1. KYO2 (space group P63/mmc): r2SCAN meta-GGA (remark: doubtful) directionally averaged hole effective mass (harmonic mean) 1.490 m₀
2. C₁₀H₆N₂O₄ (space group P-1), at 3 GPa: rVV10 atomic volume 8.7 Å³/atom [experimental value: C10H6N2O4 (P-1) at ambient pressure: volume 10.78 Å³/atom (diffraction)]
3. TiNiCu2 (space group P21/m): DFT-LDA electronic DOS in a window of about ±0.2 eV centered on the Fermi energy 0.700 states/eV per atom
4. Nb2Mn4GeSi (space group P4/mmm): PET-OMat-S (machine-learned potential) atomic volume 13.2 Å³/atom
5. Zn₃SSeTe (space group Imm2): Stillinger-Weber (force field) modulus of rigidity (Hill average) 34.41 GPa, Hill Young's modulus EH 91.12 GPa, Poisson's ratio from the Hill-averaged bulk and shear moduli 0.324, aggregate compressional wave velocity VP 5.118 km/s, polycrystalline shear wave velocity 2.611 km/s, elastic Debye temperature θD 302.6 K
6. trirutile zinc tantalate: DFT (PBEsol) polycrystalline shear wave velocity 3.173 km/s, elastic Debye temperature θD 468.7 K
7. bismuth oxyselenide (Bi₂O₂Se) (space group I4/mmm): r2SCAN meta-GGA atomic volume 18.7 Å³/atom [experimental value: volume 18.49 Å³/atom (diffraction)]
8. Ti₂Co₃Mg₂ (space group R3m): PBEsol+DMFT maximum dynamically screened moment of a d shell in the paramagnetic state 0.826 μ_B, max. d-shell μ_inst 1.696 μ_B, QP mass enhancement 1.805